Calculated properties

Crystal, Symmetry, Theory, Remark, Longitudinal wave velocity of the polycrystalline aggregate [km/s], Polycrystalline transverse sound velocity [km/s], θ_D^el [K], observed
D03 Mg3Y, -, DFT (PBEsol), -, 5.324, 3.143, 360.1, -
Ba6SnS8, Fm-3m, PET-MAD-S 1.6 (machine-learned potential), -, 4.326, 2.459, 252.4, -
γ-CuI, F-43m, PET-OMAD-S (machine-learned potential), -, 3.397, 1.594, 179.3, "longitudinal speed of sound 2.797 km/s (zincblende, single crystal, 300 K, Hill average of single-crystal constants, ultrasonic pulse), Debye temperature 168 K (polycrystal, calorimetric, adiabatic calorimetry from 5 K)"
GaAl4As5, Imm2, DFT (PBEsol), -, 5.582, 3.162, 369.1, -
Zr6PtPd, Pm-3, MACE-MPA-0 (machine-learned potential), -, 4.452, 1.847, 227.5, -
BaIrRh, Imma, DFT (PBEsol), -, 3.890, 1.800, 223.9, -
La2LuZr3Ga4, C222, r2SCAN meta-GGA, -, 4.240, 2.313, 265.1, -
MgPdF6, Fm-3m, SevenNet-l3i5 (machine-learned potential), -, 5.828, 2.883, 388.4, -
TaNb2Au6, R-3m, DFT-LDA, -, 4.373, 2.153, 283.0, -
LiScAgAl, F-43m, MACE-MPA-0 (machine-learned potential), -, 5.195, 2.925, 375.4, -
Ba2HfPdO6, Fm-3m, PET-OMAD-S (machine-learned potential), -, 5.974, 3.445, 479.5, -
W3Zn2CdAl6, Fmmm, DFT (PBEsol), doubtful: it relaxed to a cell whose proportions differ from the given one's by over 8%, 5.808, 3.438, 459.4, -
ZrNiCu4, F-43m, EAM (force field), -, 4.890, 2.494, 356.2, -
CaMgTi4O8, Amm2, DFT (PBEsol), -, 8.432, 4.492, 691.9, -
Ra2BaSr3Se6, Cm, DFT (PBEsol), doubtful: it relaxed to a cell whose proportions differ from the given one's by over 8%, 3.656, 2.097, 215.3, -
Mg6Ga3SiGe2, C2, DFT (PBEsol), -, 4.979, 2.667, 329.9, -
Y3BiO4Se2, Amm2, DFT (PBEsol), -, 4.478, 2.274, 293.0, -
BeZnS2, P-4m2, DFT (PBEsol), -, 6.580, 3.667, 476.5, -
Rb2SrOsO6, Fm-3m, DFT (PBEsol), -, 4.824, 2.660, 351.3, -
Zr3Pt, Pm-3n, HSE06 hybrid DFT, -, 4.243, 1.633, 203.0, -
Cu2Al2Se3S, C2, DFT (PBEsol), -, 5.098, 2.608, 318.3, -
Nb6PdPt, Pm-3, DFT (PBEsol), -, 5.571, 2.841, 369.7, -
ZnCdGeSe4, I-4, DFT-LDA, -, 3.430, 1.856, 211.5, -
RaSnO3, Pm-3m, PET-MAD-S 1.6 (machine-learned potential), -, 5.458, 3.238, 433.4, -